With MACE-MPA-0 (machine-learned potential), we obtain for Co7GeSi6 (space group #123) a volume per atom of 11 Å³/atom.

With SevenNet-l3i5 (machine-learned potential), we obtain for YInPt2O7 (space group Imma) a volume per atom of 12 Å³/atom.

Calculations on PtNi4Al5 (space group P4/m) with r2SCAN meta-GGA yield a ΔHf of -0.8 eV per atom.

Calculations on Sr2CaLaNi8 (space group R3m) (at 8 GPa) with r2SCAN meta-GGA yield a relative change in volume ΔV/V0 of -7.032 %.

Calculations on Hf4ZrSe8Te2 (space group P3m1) with rVV10 yield a near-Fermi-level density of states (DOS, window half-width ≈ 0.4 eV) of 0.201 states/eV per atom.

Calculations on BaSr2Ca3 (space group #123) ((100) biaxial strain, ε = -2%) with r²SCAN+D3(BJ) yield a volume per atom of 50 Å³/atom.

With revM06, we obtain for LiAlS2 (space group #122) a volume per atom of 20 Å³/atom.

With HSE06 hybrid DFT, we obtain for SrCaPb2Te4 (space group Imma) an a of 9.259 Å, a b of 9.260 Å, a lattice parameter c of 13.09 Å, a density of 6.227 g cm⁻³ and a nearest-neighbor distance averaged over all atoms of 3.257 Å.

Calculations on PdCu5Sn2 (space group Pmm2) with DFT (PBEsol) yield a volume per atom of 14 Å³/atom.

Calculations on ZrCo6Sn4Si2 (space group P-6m2) with PET-OMat-S (machine-learned potential) yield a ΔHf of -0.2 eV per atom.

Calculations on SnAt2 (space group #166) with r²SCAN+rVV10 yield a ΔHf of -0.6 eV per atom.

Calculations on MgSc2Pb2 (space group #127) with optPBE-vdW yield a volume per atom of 25 Å³/atom.

With r2SCAN meta-GGA, we obtain for FeNi2B (space group #62) ((001) biaxial strain, ε = +1%) a near-Fermi-level density of states (DOS, window half-width ≈ 0.4 eV) of 0.588 states/eV per atom, a spin polarization near the Fermi level of -42.28 % and a largest local spin magnetic moment μ_spin of 2.790 μB.

Calculations on Sr2PdLiAs2 (space group #38) with DFT (PBEsol) yield a near-Fermi-level density of states (DOS, window half-width ≈ 0.4 eV) of 0.537 states/eV per atom.

With DFT (PBEsol), we obtain for TaV2C2 (space group #71) a near-Fermi-level density of states (DOS, window half-width ≈ 0.2 eV) of 0.479 states/eV per atom, a Voigt–Reuss–Hill shear modulus of 137.2 GPa, a Hill-averaged Young's modulus of 346.6 GPa, a Poisson's ratio (Voigt–Reuss–Hill average) of 0.264, a polycrystalline longitudinal sound velocity of 6.841 km s⁻¹ and a polycrystalline transverse sound velocity of 3.876 km s⁻¹.

Calculations on PuB12 (space group #225) (+3% strain applied along the [001] axis) with HSE06 hybrid DFT yield a total magnetic moment per atom of 0.4 μB/atom.

Calculations on MnRhTe (space group #216) with PBEsol+SOC yield a near-Fermi-level density of states (DOS, window half-width ≈ 0.2 eV) of 0.423 states/eV per atom, a largest local spin magnetic moment μ_spin of 3.725 μB and a largest orbital moment magnitude on any atom of 0.035 μB.

With SevenNet-0 (machine-learned potential), we obtain for ErAl2 (space group Fd-3m) (+1.6% biaxial strain in the (001) plane) a volume per atom of 20 Å³/atom.

With DFT (PBEsol), we obtain for Ba2CoAgN2 (space group #47) a density of 6.626 g cm⁻³, a nearest-neighbor distance averaged over all atoms of 2.188 Å, an a of 3.545 Å, a b of 4.165 Å, a lattice parameter c of 7.969 Å and an avg. NN distance at the Ag site (2 neighbors) of 2.082 Å.

With PBEsol+SOC, we obtain for MoVTe4 (space group #164) a near-Fermi-level density of states (DOS, window half-width ≈ 0.4 eV) of 0.387 states/eV per atom, a largest local spin magnetic moment μ_spin of 0.908 μB and a largest orbital moment magnitude on any atom of 0.003 μB.

Calculations on Al4NP2Sb (space group #25) (at the lattice parameters of Ga4NP2Sb) with HSE06 hybrid DFT yield a near-Fermi-level density of states (DOS, window half-width ≈ 0.2 eV) of 0.044 states/eV per atom.

With DFT (PBEsol), we obtain for B1 HfN (uniaxially strained by +2.4% along [111], zero transverse strain) a theoretical band gap of 0.0 eV. In the lab, unstrained HfN (Fm-3m) shows a band gap of 0 eV (a metal, no gap).

With DFT-LDA, we obtain for C8H7AsO2 (space group #4) a conduction-band effective mass of 2.81 m_0.

Calculations on Ba4YAsO8 (space group #65) with DFT (PBEsol) yield a volume per atom of 16 Å³/atom.

Calculations on TaMoNiAl (space group #216) (-0.75% strain applied along the [001] axis) with SOGGA yield a near-Fermi-level density of states (DOS, window half-width ≈ 0.2 eV) of 0.501 states/eV per atom, a mean carrier speed at the Fermi energy of 2.404 10⁵ m/s, an E_strain of 0.521 meV per atom and a stress along the uniaxial loading direction (positive for tension) of -1.460 GPa.

Calculations on Pd4In3 (space group R-3) with r²SCAN+D3(BJ)-ATM yield a near-Fermi-level density of states (DOS, window half-width ≈ 0.4 eV) of 0.345 states/eV per atom.

Calculations on Mg2MoO5 (space group #63) (external pressure of 15 GPa) with HSE06 hybrid DFT yield a theoretical direct band gap of 3.475 eV.

Calculations on CoNi2 (space group Cmcm) with EAM (force field) yield a bulk modulus of 180 GPa.

Calculations on Al5GaN5As (space group #1) ((001) biaxial strain, ε = +2.4%) with DFT (PBEsol) (remark: doubtful) yield a directional harmonic mean hole mass ⟨1/mh*⟩⁻¹ of 0.711 m_0.

With HSE12s, we obtain for La2YIn3Te6 (space group #12) a theoretical band gap of 0.5 eV.

With optB88-vdW, we obtain for C6H10Br2N2Pt (space group #14) (remark: doubtful) a conduction-band effective mass of 5.25 m_0.

Calculations on Ca2CoWO6 (space group #225) with DFT (PBEsol) (remark: doubtful: the cell isn't fully relaxed) yield a volume per atom of 12 Å³/atom. When Ca2CoWO6 (P21/c) is measured, the volume is 11.67 Å³/atom (diffraction).